## SiS2 (space group P3221), at 3 GPa
HISS results
remark: without LO-TO splitting
highest optical phonon frequency at Γ: 589 cm^-1
experimental value: SiS2 (bulk chain structure of edge-sharing tetrahedra, Ibam) at ambient pressure: highest zone-centre phonon 630 cm⁻¹ (Raman)

## monoclinic K2Li4LaAcAs4 (space group C2/m, #12), +1% biaxial strain in the (001) plane
optB86b-vdW results
calculated Eg: 0.99 eV

## trigonal Ta2CrRh9 (space group P-3m1, #164)
r²SCAN results
density of electronic states g(E) within roughly 0.4 eV on either side of the Fermi level: 0.806 states/eV per atom
spin polarization ratio near the Fermi energy: 21.91 %
largest local magnetic moment (spin contribution): 2.904 μB

## orthorhombic InGa2SbAs2 (space group Imm2, #44)
LDA results
formation energy from the elements: -0.19 eV per atom

## orthorhombic MgScTiCSn (space group Pmmm, #47), +1.5% uniaxial strain along [010]
r2SCAN+rVV10 results
calculated Eg: 0.00 eV

## Cu2TiAs2 (space group P-3m1), on the lattice of Cu2HfAs2
MACE-MPA-0 (machine-learned potential) results
frequency of the lowest Γ-point optical mode (negative values denote imaginary frequencies): 66.95 cm^-1

## orthorhombic AgCu3 (space group Pmmm, #47)
PBEsol results
density of electronic states g(E) within roughly 0.2 eV on either side of the Fermi level: 0.280 states/eV per atom
mean Fermi speed: 10.41 10⁵ m/s
GH: 42.66 GPa
VRH-averaged elastic modulus E: 116.8 GPa
Poisson's ratio (Hill): 0.369
polycrystalline longitudinal sound velocity: 4.597 km/s

## Mg2GeO4 (space group Fd-3m), -1.5% uniaxial strain along [001]
PBEsol results
V/N: 10.0 Å^3/atom
experimental value: unstrained Mg2GeO4 (Fd-3m): volume 10.01 Å³/atom (diffraction)

## Na2ZnPbSeS3 (space group Cm)
HSE06 results
calculated Eg: 1.22 eV

## triclinic Sr2WCO6 (space group P-1, #2)
r²SCAN results
remark: without LO-TO splitting
highest optical phonon frequency at Γ: 798 cm^-1

## monoclinic BaPb2Br5Cl (space group Cm, #8)
PET-OMat-S (machine-learned potential) results
GH: 5.52 GPa
VRH-averaged elastic modulus E: 14.90 GPa
Poisson's ratio (Hill): 0.350
polycrystalline longitudinal sound velocity: 2.227 km/s
transverse wave speed cT in a polycrystalline solid: 1.070 km/s
Debye temperature derived from elastic moduli: 106.8 K

## cinnabar CdTe (space group P3121), -1.2% biaxial strain in the (10-10) plane
r2SCANh results
calculated Eg (direct): 1.184 eV
experimental value: unstrained CdTe (cubic, F-43m): band gap 1.45 eV

## chalcopyrite CdGeP2 (space group I-42d)
r2SCAN+SOC results
calculated Eg (direct): 1.247 eV
experimental value: band gap 1.72 eV (chalcopyrite, 300 K, direct, undoped)

## trigonal Ga6P4AsSb (space group P3m1, #156)
HISS results
electron effective mass: 0.20 mₑ

## tetragonal Lu4N3 (space group I4/mmm, #139)
optB88-vdW results
density of electronic states g(E) within roughly 0.2 eV on either side of the Fermi level: 0.283 states/eV per atom

## tetragonal PtAu2Zn3 (space group P4/mmm, #123)
HSE06 results
density of electronic states g(E) within roughly 0.2 eV on either side of the Fermi level: 0.227 states/eV per atom

## monoclinic Mo2Ru2CN (space group Pm, #6)
r²SCAN results
total EPC strength λ: 0.492
electron mean free path (EMFP) at room temperature: 4.251 nm

## tetragonal Mn2FeZn (space group P4/mmm, #123)
AM05 results
calculated Eg: 0.00 eV

## cubic Ba3InO (space group Pm-3m, #221)
LDA results
remark: without LO-TO splitting
highest optical phonon frequency at Γ: 169 cm^-1

## rhombohedral Ta2V3Re (space group R-3m, #166)
PBEsol results
formation energy from the elements: -0.28 eV per atom

## RbMgAsBr5Cl (space group P1)
PET-OMat-S (machine-learned potential) results
bulk modulus: 14 GPa

## orthorhombic ScZr4Tl (space group Cmmm, #65)
r²SCAN results
crystallographic density Dx: 7.368 g/cc
mean nearest-neighbour (NN) spacing: 3.087 Å
length of lattice vector a: 4.441 Å
lattice constant b: 14.54 Å
c lattice constant: 4.286 Å
mean Tl-site bond distance (CN = 12): 3.234 Å

## orthorhombic RhB2 (space group Pmmn, #59)
r2SCAN+D3(BJ)+SOC results
V/N: 9.1 Å^3/atom

## CaH4Se2Br2 (space group C2/m)
MACE-MPA-0+D3(BJ) (machine-learned potential) results
frequency of the lowest Γ-point optical mode (negative values denote imaginary frequencies): -143.8 cm^-1

## rhombohedral GaPTe2 (space group R-3m, #166)
PBEsol results
remark: without LO-TO splitting
highest optical phonon frequency at Γ: 207 cm^-1

## rhombohedral CdYAsSe (space group R3m, #160)
mBEEF results
formation energy from the elements: -1.00 eV per atom

## tetragonal CdSnSe2 (space group P4/mmm, #123)
PBEsol+D3(BJ) results
formation energy from the elements: -0.46 eV per atom

## rhombohedral InAl4P4As (space group R3m, #160), -1% uniaxial strain along [1-100]
GFN1-xTB (tight binding) results
E_strained − E_unstrained: 0.594 meV/atom
uniaxial stress (tension positive): -0.856 GPa

## Mn3CoNi2 (space group P4/mmm)
HSE06 results
total magnetic moment per atom: 2.37 Bohr magnetons per atom

## CuInSi2O6 (space group R32)
SevenNet-0 (machine-learned potential) results
bulk modulus: 195 GPa

## D03 triiron silicide, -1.6% uniaxial strain along [001]
PET-OMat-S (machine-learned potential) results
V/N: 10.8 Å^3/atom
experimental value: unstrained Fe3Si (Fm-3m): volume 11.24 Å³/atom (diffraction)

## tetragonal BaPt2B2C (space group I4/mmm, #139)
PBEsol results
V/N: 13.9 Å^3/atom